Computed values

With DFT-PBEsol, we obtain for hexagonal diamond Si (P63/mmc) (+1.6% uniaxial strain along [0001]) a lowest zone-center optical phonon frequency (negative if imaginary) of 101.1 1/cm.
Calculations on AgCo (P6̄m2, No. 187) with EAM (force field) yield a lowest zone-center optical phonon frequency (negative if imaginary) of 107.3 1/cm.
Calculations on Sr₂SnS₄ (Ama2, No. 40) (+2% strain applied along the [100] axis) with DFT-PBEsol yield a harmonic mean of the directional hole effective masses of 0.979 m_0, a total energy per atom referenced to zero strain of 1.170 meV/atom and a uniaxial stress (tension positive) of 0.742 GPa.
With HSE06@PBE, we obtain for Li₂IrO₃ (C2/m, No. 12) (+1% strain applied along the [001] axis) a net magnetic moment μ of 0.17 μ_B/atom.
Experimentally, Ta (Im-3m) has a volume of 18.06 Å³/atom (diffraction). Calculations on Ta (Im-3m) with DFT-PBE yield a volume per atom of 18.3 A^3/atom.
Calculations on InGaAl2O6 (R3) (+2% biaxial strain in the (0001) plane) with HSE06@PBE yield a calculated lowest direct bandgap of 4.356 eV.
With HSE06@PBE, we obtain for a sheet of In2GaTe3 (on the lattice of In2GaSe3) an electron affinity of 3.50 eV.
With r2SCAN+D3(BJ), we obtain for VMo3Te2S6 (Pm) a volume per atom of 19.9 A^3/atom.